Lattice constant a, by material and method

CaAu2O4 (I41/a). Calculations give 6.028 Å with hybrid DFT (HSE06), 6.011 Å with DFT (r2SCAN) and 5.983 Å with DFT (PBEsol). Experiment gives 5.987 Å (diffraction).

HoCo4B (P6/mmm). Calculations give 4.993 Å with DFT (PBE). Experiment gives 4.978 Å (CeCo4B type, 298 K) and 4.976 Å (CeCo4B type, 298 K).

beta′-NbRu. Calculations give 3.052 Å with DFT (r2SCAN), 3.059 Å with DFT (PBE) and 3.028 Å with DFT (PBEsol). Measurements give 3.053 Å (diffraction), 3.11 Å (β' martensite, tetragonal, intermediate-temperature phase), 3.106 Å (β' martensite, tetragonal, intermediate-temperature phase) and 3 Å (diffraction).

Na3AuIn2 (Fd-3m). Calculations give 13.5 Å with DFT (r2SCAN). Experiment gives 13.534 Å (293 K, diffraction).

hcp Ag (P63/mmc). Calculations give 2.866 Å with DFT (PBEsol), 2.834 Å with DFT (LDA) and 2.904 Å with DFT (r2SCAN). Measurements give 2.93 Å (diffraction).

stannite-type Cu2FeGeS4. Calculations give 5.244 Å with DFT (PBEsol). In the lab it is 5.335 Å (295 K, powder XRD), 5.325 Å (briartite), 5.33 Å (stannite, 300 K) and 5.336 Å (polycrystal).

tetragonal double perovskite Sr2GaSbO6. Calculations give 5.595 Å with DFT (PBE), 5.535 Å with DFT (r2SCAN) and 5.526 Å with DFT (PBEsol). Experiment gives 7.88 Å (tetragonal).

LaGa6Pd (P4/mmm). Calculations give 4.432 Å with DFT (PBE), 4.388 Å with DFT (r2SCAN) and 4.354 Å with DFT (PBEsol). Measurements give 4.376 Å (single crystal, single-crystal X-ray diffraction).